Task: estimate the r2SCAN+SOC result for Sc<sub>5</sub>Ge<sub>3</sub> in P6<sub>3</sub>/mcm ((0001) biaxial strain, ε = +1.5%).
Answer: atomic volume 20.6 A^3/atom

Q: What does MACE-MPA-0 (machine-learned potential) give for HfMn<sub>2</sub>Hg<sub>3</sub> in P4/mmm?
A: The atomic volume is 19.1 A^3/atom.

Q: What does PBEsol give for BaCo<sub>2</sub>Ge<sub>2</sub> in I4/mmm?
A: The lattice constant a is 3.966 Å, the unit-cell parameter c is 11.96 Å, the mass density is 7.072 g/cm^3 and the mean distance to the closest neighbouring atom is 2.509 Å.
In the lab, it shows a = 4.09, c = 11.78 Å.

Q: What does PET-OMat-S (machine-learned potential) give for IrCoZnGa in F-43m?
A: The enthalpy of formation is -0.25 eV per atom.